Computed values

r²SCAN run on Mn2GaO6 (P42/mnm) finished: volume = 9.4 Å³/atom
r²SCAN run on Hf2Be17 (R-3m) finished: formation energy = -0.24 eV/atom
r²SCAN run on NiSbO₄ (I4₁md, No. 109) finished: formation energy = -1.33 eV/atom
r²SCAN+rVV10 run on ZrSiBi (I4/mmm) finished: K0 = 98 GPa
r²SCAN run on Na₂NiCuAl₄Si₂ (I4/mmm, No. 139) finished: K0 = 57 GPa
r²SCAN, for its lowest face run on Ir₈Pd₃Hg₃CdGa₃Al₆ (Pmm2, No. 25) finished: surface energy = 0.35 J/m², work function Φ = 4.28 eV
r²SCAN+D4 run on Au (Cmcm, No. 63) finished: volume = 17.5 Å³/atom [measured: Au (Fm-3m): volume 16.96 Å³/atom (diffraction)]
PBEsol run on La₃GaHf₅Se₃S₁₀ (C2/m, No. 12) finished: calculated band gap Eg = 0.00 eV
r²SCAN+rVV10 run on Tb₃AsSe₃ (Pm3̄m, No. 221) finished: volume = 27.0 Å³/atom
r²SCAN run on LiSrCaMg2ScN4 (P21/m), gap: HSE06, wavelength: 589, thickness: 500 finished: calculated Kane parameter Ep for the transition across the lowest direct bandgap = 0.30 eV
r²SCAN run on Nb₉Rh₂₆Pd₉ (Cm, No. 8) finished: formation energy = -0.46 eV/atom
HSE06 run on PbZn(BO₃)₂ (P2/c, No. 13) finished: calculated minimum vertical gap between the valence and conduction bands = 2.46 eV, calculated band gap including spin-orbit coupling = 2.33 eV
derived from a search for surface states (r²SCAN+rVV10) run on ordered Hg₀.₅Cd₀.₅Al₂Te₄ (C2, No. 5) finished: bulk bandgap retention at the surface with a semilocal functional = 70 %
DD-RSH-CAM with spin-orbit coupling run on ordered CdSiAs₀.₅P₁.₅ (C2, No. 5) finished: calculated band gap Eg = 1.92 eV
r²SCAN+U run on MgMnO₂ (I4₁/amd, No. 141) finished: modulus of elasticity in shear = 94 GPa, Young's modulus E = 236 GPa
r²SCAN+rVV10 run on W₃N₄ (R3̄m, No. 166) finished: formation energy = -0.26 eV/atom
r²SCAN run on CoTiTa₃O₁₀ (P4₂nm, No. 102) finished: K0 = 201 GPa
r²SCAN+U run on Mg₂Ni₂Ta₂O₉ (P3̄c1, No. 165) finished: formation energy = -2.67 eV/atom
r²SCAN run on Nd₂Te₃O₁₂ (C2/c, No. 15) finished: K0 = 86 GPa
r²SCAN run on Sr₂TiGeO₆ (Fm3̄m, No. 225) finished: D_calc = 5.69 g/cm3, energy relative to competing phases = 9 meV atom⁻¹, cohesive energy = 5.90 eV/atom
r²SCAN run on Fe₃B₂ (P4/mbm, No. 127), (301) surface finished: vacuum work function = 4.78 eV
r²SCAN+rVV10 run on MgAl₂SiN₄ (P2₁, No. 4) finished: modulus of elasticity in shear = 119 GPa, Young's modulus E = 299 GPa
r²SCAN run on IrTa₇Nb₇ReO₄₀ (Cm, No. 8), (010) surface finished: γ_surf = 1.15 J/m²
r²SCAN+rVV10 run on AgPt₂Se₃ (P3̄m1, No. 164) finished: volume = 20.3 Å³/atom